First-principles data

monoclinic Bi<sub>15</sub>YO<sub>24</sub> (Pm, no. 6) was studied in DD-RSH-CAM with spin-orbit coupling, where its computed band gap equals 3.1 eV.

Within r²SCANh, monoclinic Ta<sub>8</sub>BiLu<sub>7</sub>O<sub>32</sub> (C2, no. 5) is found to have a computed band gap of 4.9 eV.

In the lab, Pb2MoO5 (C2/m) shows a band gap of 4.25 eV (single crystal, optical absorption edge). lanarkite-type dilead molybdate was studied in HSEsol, where its computed band gap equals 3.7 eV.

Within HSE, orthorhombic AlSiP<sub>3</sub> (Pnma, no. 62) is found to have a computed band gap of 0.8 eV.

Within r²SCAN+rVV10, rhombohedral InYTe<sub>3</sub> (R3m, no. 160) is found to have a computed band gap of 0.8 eV.

Within r²SCANh, cubic Ag<sub>24</sub>SbO<sub>32</sub>P<sub>7</sub> (I23, no. 197) is found to have a computed band gap of 1.3 eV.

monoclinic AlInZnS<sub>4</sub> (P2<sub>1</sub>/m, no. 11) was studied in r²SCAN+rVV10, where its computed band gap equals 2.6 eV.

triclinic In<sub>7</sub>MnCd<sub>8</sub>Cs<sub>8</sub>F<sub>48</sub> (P-1, no. 2) was studied in HSE, where its computed band gap equals 4.2 eV.

orthorhombic SnAg<sub>2</sub>SrSe<sub>4</sub> (I222, no. 23) was studied in HSE06+D3, where its computed band gap equals 0.5 eV.

Within r²SCAN+U, rhombohedral Ni<sub>8</sub>Sn<sub>7</sub>VB<sub>16</sub>O<sub>48</sub> (R-3, no. 148) is found to have a computed band gap of 1.4 eV.

CsAg2BiS3 (P21/c) was studied in DD-r²SCANH with spin-orbit coupling, where its computed band gap equals 1.5 eV.

Within r²SCAN+rVV10, zinc-blende GaBi (F-43m) is found to have a computed band gap of 0.0 eV.

Within HSE, GeSiS4 (P21/c) is found to have a computed band gap of 3.4 eV.

Within r²SCAN, CaGeO3 perovskite (Pnma) is found to have a computed band gap of 2.8 eV.

Measurements on SrBi2Ta2O9 (Cmc21) find a band gap of 3.94 eV (photoconductivity). SrBi2Ta2O9 (I4/mmm) was studied in HSE, where its computed band gap equals 3.6 eV.

Within HSE, orthorhombic lanthanum tetraphosphate (La<sub>2</sub>P<sub>4</sub>O<sub>13</sub>) (C222<sub>1</sub>, no. 20) is found to have a computed band gap of 7.4 eV.